Calculated properties

LuTaO$_{4}$ (lutetium tantalate) (P$\bar{4}$m2, tetragonal) by DFT-PBE (remark: doubtful) → lattice constant c 5.396 Å, mean distance from the Lu site to its 4 nearest neighbours 2.147 Å
bct Sn (I4/mmm) by DFT-PBEsol → volume 26 Å³/atom [experiment: volume = 29.51 Å³/atom (diffraction)]
Ge$_{4}$SSe$_{2}$Te (Pm, monoclinic), under biaxial strain of -2% in the (001) plane by GW (G0W0 from PBE) → computed band gap 0.4 eV
D022 hafnium trialuminide (I4/mmm, tetragonal) by r2SCAN+rVV10 → density of states within about 0.2 eV of the Fermi level 0.295 states/eV per atom, mean Fermi velocity 6.946 10⁵ m/s
Ga$_{2}$Al$_{3}$P$_{3}$As$_{2}$ (R3m, rhombohedral), uniaxial [0001] strain of +2.25% by DFT-PBE → energy relative to the unstrained cell 4.547 meV/atom, uniaxial stress, positive in tension 3.014 GPa
HfMoO$_{5}$ (Pm, monoclinic), uniaxial [100] strain of +1.5% by DFT-PBE (remark: doubtful) → electron effective mass 0.75 m_e
Ag$_{4}$AlGa$_{3}$O$_{8}$ (P$\bar{3}$m1, trigonal) by MACE-MPA-0 (machine-learned potential) → shear modulus (Hill average) 58.72 GPa, Young's modulus (Hill average) 155.0 GPa, elastic constant C11 229.7 GPa, elastic constant C12 84.90 GPa, elastic constant C13 67.61 GPa, elastic constant C33 425.2 GPa
MgTa2O6 (P42/mnm), -0.8% uniaxial strain along [001] by DFT-PBEsol → mean transverse strain 0.235 %
AlSb (F-43m), on the lattice of GaSb by rev-vdW-DF2 → shear modulus (Hill average) 28.91 GPa, Young's modulus (Hill average) 72.59 GPa, elastic constant C11 76.56 GPa, elastic constant C12 35.93 GPa, elastic constant C44 36.62 GPa [experiment: unstrained AlSb (F-43m): shear modulus = 31.9 GPa, C12 = 43.41 GPa (single crystal, 298 K); unstrained AlSb (sphalerite, F-43m): C11 = 89.39 GPa (300 K, ultrasonic wave propagation), C44 = 41.55 GPa (300 K, ultrasonic wave propagation); unstrained AlSb (zincblende, F-43m): Young's modulus = 79.4 GPa (isotropic polycrystal average)]
As$_{2}$Se$_{3}$ (arsenic triselenide), two-dimensional crystal, uniaxial strain of +1.6% parallel to the shortest primitive vector, no Poisson relaxation by PET-MAD-S 1.6 (machine-learned potential) (remark: doubtful: it relaxed to a cell whose proportions differ from the given one's by over 8%) → energy relative to the unstrained cell 0.381 meV/atom, uniaxial stress, positive in tension 0.138 N/m
NaIn$_{2}$ (I4/mmm, tetragonal) by PW91 → formation energy -0.1 eV/atom
Sc$_{2}$Mn$_{2}$N$_{3}$Cl$_{3}$ (P$\bar{6}$m2, hexagonal) by PBE+U → density of states within about 0.2 eV of the Fermi level 0.159 states/eV per atom, spin polarisation near the Fermi level 24.01 %, largest spin moment on one atom 4.325 μB
Al2 Lu1 O6 Y1 (R32) by DFT-PBE (remark: doubtful: it includes the strain energy of another functional's geometry) → formation energy -3.2 eV/atom
CoNiPCl (P3m1, trigonal) by PET-OMat-S (machine-learned potential) (remark: without LO-TO splitting) → highest zone-center phonon 423 cm-1
CoNi$_{3}$Si$_{4}$ (Pm, monoclinic), +3% biaxial strain in (010), no Poisson relaxation by DFT-PBEsol → density of states within about 0.2 eV of the Fermi level 0.288 states/eV per atom, energy relative to the unstrained cell 24.30 meV/atom, mean in-plane stress, positive in tension 10.55 GPa
cubic perovskite lanthanum cobaltite, at a pressure of 3 GPa by rSCAN → largest spin moment on one atom 0.000 μB